{"formula": "HLiS", "sg": "Pmc21, no. 26", "xc": "r2SCAN meta-GGA", "a [angstrom]": 6.087, "b-axis length [angstrom]": 3.919, "lattice parameter c [angstrom]": 7.839, "lab value": "a = 6.149, b = 3.938, c = 7.834 Å (diffraction, on the paper's own axes)"}
{"formula": "6R-I2Pb", "sg": "R-3m, no. 166", "xc": "PBE+D3(BJ)", "a [angstrom]": 4.553, "lattice parameter c [angstrom]": 21.16, "mass density [g/cm3]": 6.046, "mean distance to the closest neighbouring atom [angstrom]": 3.240, "average layer spacing d_avg [angstrom]": 7.052, "lab value": "a = 4.557, c = 20.937 Å (diffraction); I2Pb (hexagonal, layered, P-3m1): density 6.2 g/cm³"}
{"formula": "Sb2SeTe2", "sg": "Cm, no. 8", "xc": "PBE+D3(BJ)", "a [angstrom]": 19.89, "b-axis length [angstrom]": 4.186, "lattice parameter c [angstrom]": 7.224, "cell angle beta (conventional cell) [deg]": 96.83}
{"formula": "ordered In0.5Ga0.5P", "sg": "Pmn21, no. 31", "case": "at a (001) biaxial strain of -2.25%", "xc": "GGA-PBE", "a [angstrom]": 3.953, "b-axis length [angstrom]": 7.944, "lattice parameter c [angstrom]": 5.848}
{"formula": "zinc-blende MgSe", "sg": "F-43m", "case": "I substituting for Se, 3.7% I", "xc": "r2SCAN meta-GGA", "a [angstrom]": 5.961, "⟨d_NN⟩ (dopant site, 4-fold coordination) [angstrom]": 2.914, "relative change in mean atomic volume [%]": 1.106}
{"formula": "ordered Sc0.5In0.5N", "sg": "C2/m, no. 12", "xc": "GGA-PBE", "a [angstrom]": 10.80, "b-axis length [angstrom]": 3.264, "lattice parameter c [angstrom]": 5.630, "mass density [g/cm3]": 6.364, "mean distance to the closest neighbouring atom [angstrom]": 2.276, "cell angle beta (conventional cell) [deg]": 99.23}
{"formula": "ordered W0.5Mo0.5N", "sg": "P3m1, no. 156", "xc": "DFT-LDA", "a [angstrom]": 2.897, "lattice parameter c [angstrom]": 6.249, "mass density [g/cm3]": 11.26, "mean distance to the closest neighbouring atom [angstrom]": 1.966, "minimum nearest-neighbour distance [angstrom]": 1.958}
{"formula": "In5N2P3", "sg": "Cm, no. 8", "xc": "r2SCAN meta-GGA", "a [angstrom]": 6.778, "b-axis length [angstrom]": 3.913, "lattice parameter c [angstrom]": 16.34}
{"formula": "ordered PtS0.5Se1.5", "sg": "Pm, no. 6", "xc": "rev-vdW-DF2", "a [angstrom]": 4.962, "b-axis length [angstrom]": 3.734, "lattice parameter c [angstrom]": 6.465, "mass density [g/cm3]": 9.138, "mean distance to the closest neighbouring atom [angstrom]": 2.478, "cell angle beta (conventional cell) [deg]": 90.19}
{"formula": "GeNiRuSi", "sg": "Pmn21, no. 31", "xc": "r2SCAN meta-GGA", "a [angstrom]": 3.095, "b-axis length [angstrom]": 5.510, "lattice parameter c [angstrom]": 6.290, "mass density [g/cm3]": 8.064, "mean distance to the closest neighbouring atom [angstrom]": 2.362, "minimum nearest-neighbour distance [angstrom]": 2.331}
{"formula": "Ti2Pd3Si2", "sg": "R3m", "case": "Ge substituting for Si (11-fold site), 12.5% Ge", "xc": "GGA-PBEsol", "a [angstrom]": 4.190, "lattice parameter c [angstrom]": 21.33, "⟨d_NN⟩ (dopant site, 11-fold coordination) [angstrom]": 2.828, "relative change in mean atomic volume [%]": 0.316}
{"formula": "ordered PdGe0.5Si0.5", "sg": "P21/m, no. 11", "xc": "GGA-PBEsol", "a [angstrom]": 5.667, "b-axis length [angstrom]": 3.473, "lattice parameter c [angstrom]": 6.175, "cell angle beta (conventional cell) [deg]": 90.09}